Ta2WSi6 (space group C222) was studied in vdW-DF2, where its density of states within about 0.2 eV of the Fermi level equals 0.270 states/eV per atom.
Experiment gives HgSe (F-43m) a volume of 28.15 Å³/atom (diffraction). HgSe (mercuric selenide) (space group P42/mnm) was studied in PBEsol+D3, where its volume equals 30 Å³ per atom.
Within HSE06, MgSc2CSn (space group P4/mmm) is found to have a bulk modulus of 100 GPa.
CaInSiH (space group P3m1) was studied in LDA, where its lowest optical phonon at the zone centre (negative if imaginary) equals 136.0 cm⁻¹.
FeCo2Pd (space group P4mm) was studied in AM05, where its density of states within about 0.2 eV of the Fermi level equals 0.832 states/eV per atom, its mean Fermi velocity equals 3.514 10⁵ m/s, its spin polarisation near the Fermi level equals -59.34 % and its largest spin moment on one atom equals 2.714 μB.
Within LDA, RbCdBiI6 (space group P312) (at 3 GPa) is found to have a volume of 37 Å³ per atom.
Ge2Bi2TeSe5 (space group Cm) was studied in rVV10 (remark: doubtful: the gap is so narrow that the bands may be crossed or inverted), where its computed band gap equals 0.1 eV.
Within r2SCAN, CaHgAs (space group P-1) is found to have a computed band gap of 0.3 eV.
Cd4SeO3 (space group P-43m) was studied in PBEsol, where its bulk modulus equals 87 GPa.
Within RPA@r2SCAN, Sc5N4 (space group R-3m) is found to have a formation energy of -1.8 eV per atom.
Within r2SCAN, Ag6Zn (space group C2/m) is found to have a computed band gap of 0.0 eV.
InAlPSb (space group Pmm2) (on the lattice of InGaPSb) was studied in evGW@r2SCAN, where its computed band gap equals 1.1 eV.
When TiS2 (C2/m) is measured, the volume is 39.12 Å³/atom (diffraction). c-titanium(IV) sulfide was studied in PET-OMAD-S (machine-learned potential), where its volume equals 18 Å³ per atom.
MgCd2STe2 (space group C2) was studied in PET-OMat-S (machine-learned potential) (remark: doubtful), where its volume equals 28 Å³ per atom.
Within MACE-MPA-0 (machine-learned potential), Na2YScSe2S2 (space group P2/m) is found to have a shear modulus (Hill average) of 25.61 GPa, a Young's modulus (Hill average) of 63.55 GPa, a highest zone-centre vibration of the computed cell of 271.5 cm⁻¹, an energy of mixing from Na2YScSe4 and Na2YScS4 in the P2/m structure of 6.478 meV/atom, a Poisson's ratio (Hill average) of 0.241 and a longitudinal speed of sound in a polycrystal of 4.598 km/s.
As measured, unstrained CaSiO3 (P-1) has a volume of 13.26 Å³/atom (diffraction). Within r2SCAN, cubic monocalcium silicate perovskite (+4.5% biaxial strain in the (110) plane) is found to have a volume of 10 Å³ per atom.